Simulation summary

Task: estimate the r2SCAN result for intermetallic NiIrSn4 (P4/mmm, tetragonal).
Answer: reflectance (450 nm) 55 %, reflectance (550 nm) 55 %, reflectance (633 nm) 52 % and reflectance (650 nm) 52 %

Task: estimate the r2SCAN result for francium osmium oxide (Fr3OsO4) (I4/mmm, tetragonal).
Answer: volume 24.7 Å³/atom

Q: What does r²SCAN+rVV10 give for potassium silver osmium bromide (KAgOsBr6) (P312, trigonal)?
A: The volume is 31.6 Å³/atom.

Q: What does r2SCAN give for intermetallic LaRuGa4 (Pmma, orthorhombic)?
A: The field gradient Vzz (La) is 6.47 ×10²¹ V/m², the field gradient's asymmetry (La) is 0.76, the quadrupole coupling size (La) is 32.2 MHz, the highest NQR line (La) is 6.48 MHz, the field gradient Vzz (Ru) is 0.92 ×10²¹ V/m² and the field gradient's asymmetry (Ru) is 0.86.

Task: estimate the r2SCAN result for LaIrSbO6 (P312, trigonal).
Answer: site moments (Ir) 0.47 μB

Task: estimate the r2SCAN result for intermetallic Zr4IrCu (I422, tetragonal).
Answer: absorption of a small sphere in water (400 to 700 nm) 15 μm²/μm³ and absorption of a small sphere in water (700 to 1350 nm) 4.2 μm²/μm³

Task: estimate the r²SCAN+rVV10 result for C12H12F5NO4Ti (P-1, triclinic).
Answer: electrons per atom (filled shells, C 2p) 2.5, band centre from the valence band top (filled shells, C 2p) -5.71 eV, electrons per atom (filled shells, O 2p) 4.7, band centre from the valence band top (filled shells, O 2p) -3.50 eV, electrons per atom (filled shells, F 2p) 5.2 and band centre from the valence band top (filled shells, F 2p) -6.52 eV

Q: What does r²SCAN+U give for Sc7V9O24 (P1)?
A: The electron density of states mass is 9.0 m_e, the effective density of conduction states at 300 K is 6.7e+20 per cm³, the distance to the next conduction band of its spin is 0.01 eV, the distance to the conduction bottom of the other spin is 0.93 eV, the hole mass is 22 m_e and the hole density of states mass is 10 m_e.

Task: estimate the r2SCAN result for intermetallic Zr2Ag (P4/nmm, tetragonal).
Answer: volume 21.1 Å³/atom
Experiment gives Zr2Ag (I4/mmm) a volume of 21.08 Å³/atom (diffraction).

Task: estimate the r2SCAN result for intermetallic ZrPd6Cu (P4/mmm, tetragonal) (remark: metallic, and in good metals electrons carry most of the heat).
Answer: bulk over shear modulus 3.30, longitudinal sound speed 4.80 km/s, transverse sound speed 2.23 km/s, mean sound speed 2.51 km/s, Debye temperature 302 K and minimum lattice thermal conductivity 0.84 W/(m K)

Q: What does r2SCAN give for barium zirconium ruthenium oxide (Ba3ZrRuO7) (I4mm, tetragonal)?
A: The elastic constant (C11) is 240 GPa, the elastic constant (C12) is 55.0 GPa, the elastic constant (C13) is 78.3 GPa, the elastic constant (C33) is 222 GPa, the elastic constant (C44) is 51.8 GPa and the elastic constant (C66) is 72.0 GPa.

Q: What does r2SCAN give for CuGe2P3 (Cc, monoclinic)?
A: The bulk over shear modulus is 1.52, the longitudinal sound speed is 6.23 km/s, the transverse sound speed is 3.68 km/s, the mean sound speed is 4.08 km/s, the Debye temperature is 454 K and the minimum lattice thermal conductivity is 1.1 W/(m K).
Experiment gives CuGe2P3 (alloy, F-43m) a Debye temperature of 429 K (from elastic constants, quoted from the elastic-constant study of Tu Hailing et al.).